First-principles data

Within r²SCAN+SOC, the Zn(Au) defect in AuCu₄Sn₃ [Pmm2] (substitution level 1/4) (remark: doubtful: it includes the strain energy of another functional's geometry) is found to have a substitution energy of -0.01 eV. Within BEEF-vdW, the Pd(Cu) defect in AgCuScY [P4mm] (substitution level 1/8) is found to have a substitution energy of -1.23 eV. Within HSE, the Se(I) defect in a sheet of CaITeTl (substitution level 1/9) (remark: doubtful) is found to have an electron affinity of 5.49 eV. Within r²SCAN+SOC, Ta4Al5 [I4/mmm] is found to have a density of states within about 0.2 eV of the Fermi level of 0.327 states/eV per atom. Au₃MgPd₃ [P6₃/m] was studied in EAM (force field) (remark: without LO-TO splitting), where its highest zone-center phonon frequency equals 327 cm⁻¹. A (11-20) slab of Ag₂Al₄Ga [R-3m] (7.5 Å thin film) was studied in r²SCAN, where its surface energy equals 0.85 J/m². A (010) slab of Ir₅Ta [Cmmm] (11.6 Å thin film) was studied in WC, where its density of states within about 0.2 eV of the Fermi level equals 0.911 states/eV per atom. The N(Si)× defect in NSi₃Ti₅ [P6₃/mcm] (relative to the pure elements, supercell of 36 atoms) was studied in GGA-PBEsol, where its formation energy equals 1.13 eV. The Mg(Li) defect in LiO [P4₂/mnm] (substitution level 1/16) was studied in HSE, where its theoretical widest gap near the Fermi level equals 2.572 eV, its theoretical gap between filled and empty levels equals 2.572 eV, its net spin moment of the cell equals 1 μB and its largest spin moment on one atom equals 0.464 μB. When undoped LiO (P63/mmc) is measured, the optical gap is 3.0 eV (powder, 295 K, UV/Vis diffuse reflectance). Within GGA-PBEsol, the Zn(Al) defect (site 1 of 5) in Al₅As₆In₂Sb [Cm] (substitution level 1/10) is found to have a substitution energy of 0.99 eV. Within GGA-PBEsol, the V(Ga)× defect in GaNi₄SbZr₂ [P-3m1] (32 atoms/cell) is found to have a density of states within about 0.4 eV of the Fermi level of 0.622 states/eV per atom. Within LDA, AsCo₂MgP [Fmm2] is found to have a volume of 13.3 Å³ per atom. The Ta(Sn)× defect in SnTa₂V₃ [P6₃/mmc] (relative to the pure elements, supercell of 36 atoms) was studied in PET-OMat-S (machine-learned potential), where its formation energy equals -0.06 eV. Within SG4, the Ag(Pb) defect (site 2 of 4) in Cd₂Pb₄SnTe₇ [Cm] (substitution level 1/12) is found to have a substitution energy of 0.98 eV. Within TPSSh, the Pb(Zn) defect in chalcopyrite Sb₂SnZn (substitution level 1/10) is found to have a largest spin moment on one atom of 0.000 μB. Within r²SCAN, the Al(Si) defect in Ge₃SiTi₂ [C222] (substitution level 1/6) is found to have a density of states within about 0.4 eV of the Fermi level of 0.385 states/eV per atom.